compound  symmetry  system  method  remark  result  expt.
ScLaO3  P3m1  -  WC  -  V/N 14 Å^3/atom  ScLaO3 (Pnma): volume = 13.31 Å³/atom (diffraction)
PdPtTe2S2  Pm  -  r2SCAN+D3(BJ)  -  a-axis lattice constant 4.792 angstrom; b lattice parameter 3.780 angstrom; unit-cell parameter c 6.976 angstrom; ρ 8.161 g/cm3; mean nearest-neighbour distance 2.497 angstrom; ∠(a, c) of the conventional cell 91.69 °  -
Al2YLaO6  P4/mmm  +0.75% shear strain between [110] and [001]  vdW-DF-cx  -  harmonic mean of the directional hole effective masses 0.815 m0  -
Ta2O5  Pmmn  -1% biaxial strain in the (001) plane  PET-OMAD-S (machine-learned potential)  doubtful  strain-induced change in total energy 4.433 meV/atom; mean biaxial stress (tension positive) -4.965 GPa  -